| crystal | space group | case | functional | remark | result | observed |
|---|---|---|---|---|---|---|
| TaNbW<sub>2</sub>C<sub>2</sub> | No. 6 | - | r2SCAN | - | volume 13.1 A^3/atom | - |
| BaPdPt2O6 | Cmmm | - | MACE-MPA-0 (machine-learned potential) | - | formation energy from the elements -1.08 eV per atom | - |
| SrTe | No. 194 | under 1.5 GPa pressure | HSE06 | - | cell parameter a 4.586 Å; c lattice constant 8.011 Å; mass density 4.898 g/cm³; nearest-neighbor distance averaged over all atoms 3.320 Å; d<sub>min</sub>(Te–first shell) 3.320 Å; longest Te bond length in the first coordination shell 3.320 Å | SrTe (rock-salt, Fm-3m) at ambient pressure: density 4.83 g/cm³ |
| NbAuAl<sub>2</sub> | No. 123 | - | PET-OMat-S (machine-learned potential) | - | bulk modulus B<sub>0</sub> 139 GPa | - |
| chalcostibite CuSbS<sub>2</sub> | No. 62 | biaxially strained by -2.4% in the (001) plane, cell otherwise fixed | DD-r2SCANH | - | calculated band-gap energy 1.64 eV | unstrained CuSbS2 (Pnma): band gap 1.5 eV (approximate) |
| Ti8ZnCd | Cmmm | - | r2SCAN | - | electronic DOS in a window of about ±0.4 eV centered on the Fermi energy 1.153 states/eV per atom; highest zone-center phonon frequency of the computed cell 273.7 cm⁻¹; formation energy referenced to the I4/mmm phases of Ti<sub>4</sub>Zn and Ti<sub>4</sub>Cd 16.23 meV/atom | - |
| Sr2Ni2Ru2Si3Ge | C2 | +1.5% biaxial strain in the (001) plane | PBEsol | without LO-TO splitting | highest optical phonon frequency at Γ 405 cm⁻¹ | - |
| GeSi<sub>5</sub>N<sub>8</sub> | No. 216 | -0.8% strain applied along the [111] axis | PBEsol | - | strain energy per atom 1.189 meV/atom; uniaxial stress (tension positive) -5.591 GPa | - |
| Nb3Pd | P4/mmm | - | r2SCAN | - | calculated band-gap energy 0.00 eV | - |
| Hf2RhAg3 | P4mm | - | r2SCAN-L | - | formation energy from the elements -0.21 eV per atom | - |
| Ti<sub>2</sub>InN | No. 160 | cell parameters taken from Hf<sub>2</sub>InN | LDA | - | electronic DOS in a window of about ±0.2 eV centered on the Fermi energy 0.610 states/eV per atom; Fermi-surface average of v<sub>F</sub> 2.653 10⁵ m/s | - |
| BaAgSi<sub>3</sub> | No. 107 | - | SevenNet-0 (machine-learned potential) | - | volume 21.5 A^3/atom | - |
| Cs<sub>2</sub>MgH<sub>4</sub> | No. 139 | biaxially strained by -1.2% in the (100) plane | MACE-MPA-0 (machine-learned potential) | - | volume 19.1 A^3/atom | unstrained Cs2MgH4 (Pnma): volume 23.59 Å³/atom (diffraction) |
| Sc<sub>2</sub>AsPSe<sub>8</sub> | No. 5 | - | SevenNet-0+D3(BJ) (machine-learned potential) | without LO-TO splitting | highest optical phonon frequency at Γ 350 cm⁻¹ | - |
| CsRbSe2 | Pmc21 | - | PBEsol | - | formation energy from the elements -0.93 eV per atom | - |
| CoSnF<sub>6</sub> | No. 148 | - | r2SCAN | - | net spin moment 0.38 μB/atom | - |
| SrCa<sub>3</sub>S<sub>4</sub> | No. 123 | - | mBEEF | - | directionally averaged hole effective mass (harmonic mean) 0.607 m₀ | - |
| MgCdSeS | Pmm2 | -0.75% biaxial strain in the (001) plane | r2SCAN | - | volume 20.3 A^3/atom | - |
| HgGa<sub>2</sub>S<sub>2</sub>Se<sub>2</sub> | No. 5 | under 3 GPa pressure | PBEsol | - | volume 22.2 A^3/atom | - |
| Ta<sub>2</sub>Nb<sub>2</sub>Mo<sub>3</sub>Pt | No. 47 | - | PBEsol | - | bulk modulus B<sub>0</sub> 244 GPa | - |
| RaAuSeF | No. 129 | biaxially strained by -1.5% in the (110) plane | PBEsol | - | strain energy per atom 1.728 meV/atom; mean in-plane stress (negative in compression) -0.823 GPa | - |
| CaInO2I | C2/m | - | HSE06 | - | volume 20.8 A^3/atom | - |
| LiAgAl<sub>2</sub>S<sub>4</sub> | No. 82 | cell parameters taken from LiAgAl<sub>2</sub>Se<sub>4</sub> | HSEsol | without LO-TO splitting | highest optical phonon frequency at Γ 389 cm⁻¹ | - |
| VSiW | I4mm | - | PBEsol | doubtful: differences from other cells or methods may come from unequal k-meshes, smearings or other settings | lowest optical phonon frequency at Γ (imaginary shown as negative) 178.6 cm⁻¹ | - |